formula; space group; case; method; remark; volume [Å3/atom]; lab value
InBe4Au3 intermetallic; R3; -; MACE-MPA-0 (machine-learned potential); -; 13.6; -
Ba3ZrSn2O9; Cmmm; -0.75% biaxial strain in the (001) plane; SevenNet-0 (machine-learned potential); -; 14.8; -
hafnium tungsten nitride (HfWN2); P-6m2; -; DFT (PBEsol); -; 10.8; -
GeBi2Te4; R3m; -; r²SCAN+rVV10; -; 32.6; GeBi2Te4 (R-3m): volume 29.61 Å³/atom (diffraction)
aluminum gallium selenide (AlGaSe3); R32; -; DFT (PBE); -; 21.7; -
hafnium zirconium niobium nitride (HfZrNbN3); P-3m1; -; MACE-MPA-0 (machine-learned potential); -; 11.6; -
niobium rhenium molybdenum sulfide (NbReMo2S8); P-6m2; -; GFN1-xTB (tight binding); doubtful: it relaxed to a cell whose proportions differ from the given one's by over 8%; 17.3; -
B2 PtAl; Pm-3m; -; DFT (PBE); -; 14.8; -
Ga3P2Sb; P3m1; -; SevenNet-0 (machine-learned potential); -; 23.3; -
InN; F-43m; -; PBEsol+D3; -; 15.2; InN (P63mc): volume 15.39 Å³/atom (diffraction)
titanium selenide (TiSe); P6_3/mmc; -; DFT (PBEsol); -; 16.5; volume 17.06 Å³/atom (diffraction)
W6Ir5Pt; Pmm2; at 2.5 GPa; PW91; -; 15.2; -
SbBa3; Fm-3m; -; r2SCAN meta-GGA; doubtful; 41.0; -
tantalum niobium carbide (TaNb2C3); Cm; -; DFT (PBEsol); -; 11.0; -
fcc Co; -; -; r2SCAN meta-GGA; -; 10.9; volume 11.17 Å³/atom (diffraction)
baddeleyite TiO2; -; (100) plane strained biaxially by +3%; PET-MAD-S 1.6 (machine-learned potential); doubtful; 10.7; unstrained TiO2 (P21/c): volume 8.68 Å³/atom (diffraction)